Ga5P4Sb (space group I-4m2)
functional: HSE06
remark: without LO-TO splitting
maximum zone-center phonon frequency (no LO-TO splitting): 379 cm-1

CuIn4AlS8 (space group P-42m)
functional: HISS+SOC
electron effective mass: 0.24 m_e

Cd3Zn2SeTe4 (space group R3m)
functional: PBEsol
remark: without LO-TO splitting
maximum zone-center phonon frequency (no LO-TO splitting): 193 cm-1

GaAl3N4 (space group R3m), at 12 GPa
functional: HSE06
calculated Eg (direct): 4.890 eV
measured: GaAl3N4 (alloy, P63mc): band gap = 5.2 eV (film, doped, 295 K, photoluminescence)